[rigid-ion Morse (force field)] ZrGeO4 (P2_1/c): atomic volume = 11.0 A^3/atom; vs expt.: ZrGeO4 (I41/a): volume 10.41 Å³/atom (diffraction)
[PET-OMAD-S (machine-learned potential)] HfTi3Ta4Si4 (Amm2): atomic volume = 16.6 A^3/atom